First-principles data

Crystal & Space group & System & observed & Functional & Remark & V/N [Å³ per atom] \\
\hline
CaPb2Ti3O9 (calcium lead titanium oxide) & P4mm & - & - & MACE-MPA-0+D3(BJ) (machine-learned potential) & - & 12 \\
rock-salt NaCl & - & - & volume = 22.42 Å³/atom (295 K, diffraction) & DFT (r2SCAN) & - & 22 \\
AgCuPdAl & F-43m & - & - & PET-MAD-S 1.6 (machine-learned potential) & - & 14 \\
AgInCl4 (silver indium chloride) & C2/m & - & - & PET-OMAD-S+D3(BJ) (machine-learned potential) & - & 23 \\
GeSi2O6 & C222 & +0.5% uniaxial strain along [010] & - & PET-OMAD-S (machine-learned potential) & - & 15 \\
h-BN & P63/mmc & +3% uniaxial deformation along [11-20] & unstrained BN (P63/mmc): volume = 9.04 Å³/atom (diffraction) & DFT (LDA) & - & 9 \\
MgRu6As2P2 & Amm2 & -1% biaxial strain parallel to (001) & - & DFT (PBE) & - & 14 \\
ScSi2NbO8 & I-4m2 & +2.4% biaxial strain parallel to (001) & - & DFT (PBE) & - & 11 \\
TiTaNbN3 (titanium tantalum niobium nitride) & P3m1 & at 20 GPa & - & DFT (PBEsol) & - & 10 \\
HfTa2Nb2N5 (hafnium tantalum niobium nitride) & I4mm & +1.5% biaxial strain parallel to (001) & - & DFT (PBEsol) & - & 11 \\
ZrSiC2 & P3m1 & P3m1 ordering, 12% unlike pairs & - & PET-OMAD-S (machine-learned potential) & - & 13 \\
TiAs (titanium arsenide) & P63/mmc & -1% biaxial strain parallel to (0001) & - & PET-OMat-S (machine-learned potential) & - & 17 \\
SnW2MoS8 (tin tungsten molybdenum sulfide) & P3m1 & -2% uniaxial deformation along [11-20] & - & r2SCAN+D3(BJ) & - & 19 \\
Hf2W2AlC3 (hafnium tungsten aluminum carbide) & P-3m1 & +1.5% biaxial strain parallel to (0001) & - & DFT (PBE) & - & 14 \\
intermetallic PtAl2 & I4/mmm & - & PtAl2 (Fm-3m): volume = 17.20 Å³/atom (diffraction) & DFT (r2SCAN) & - & 15 \\
KNaF2 (potassium sodium fluoride) & R-3m & - & - & vdW-DF-cx & - & 16 \\
MgGeAs2 & Pna21 & - & - & DFT (PBEsol) & - & 25 \\
InS (indium sulfide) & P-6m2 & - & InS (Pnnm): volume = 23.29 Å³/atom (diffraction) & r2SCAN+rVV10 & - & 26 \\
MgCdZnO3 (magnesium cadmium zinc oxide) & P3m1 & - & - & MACE-MPA-0+D3(BJ) (machine-learned potential) & - & 13 \\
B2Al3As4Sb & Cm & - & - & PET-OMat-S+D3(BJ) (machine-learned potential) & - & 20 \\
VSnO4 & Cmmm & at 3 GPa & - & SevenNet-0 (machine-learned potential) & - & 11 \\
SnGe2Si3N8 & Pm & - & - & DFT (r2SCAN) & - & 12 \\
CsAsO2 & P63/mmc & - & - & MACE-MPA-0 (machine-learned potential) & - & 17 \\
ZrTiSi2 (zirconium titanium silicide) & Pmmn & - & - & DFT (PBEsol) & - & 16 \\
Ti2NF2Cl & Pmmm & -3% uniaxial deformation along [010] & - & DFT (PBEsol) & - & 13 \\
Ti & Fm-3m & - & Ti (P63/mmc): volume = 17.66 Å³/atom (diffraction) & DFT (PBE) & - & 17 \\
NbWMoS6 & Cm & - & - & PBE+D3(BJ) & - & 17 \\
intermetallic NiFe & P-6m2 & - & NiFe (P4/mmm): volume = 11.49 Å³/atom (diffraction) & DFT (PBEsol) & - & 11 \\
TiGe2 (titanium germanide) & I4/mmm & - & TiGe2 (Fddd): volume = 15.97 Å³/atom (diffraction) & DFT (PBEsol) & - & 17 \\
Pb2BiVO6 (lead bismuth vanadium oxide) & P4/mmm & at 3 GPa & Pb2BiVO6 (Pc) at ambient pressure: volume = 16.36 Å³/atom (diffraction) & SevenNet-0 (machine-learned potential) & not the ground state & 14 \\
Pb2Hf2N3F3 & Pmmm & - & - & r2SCAN+rVV10 & - & 15 \\
GaB2N2P & Cm & at 5 GPa & - & rev-vdW-DF2 & - & 12 \\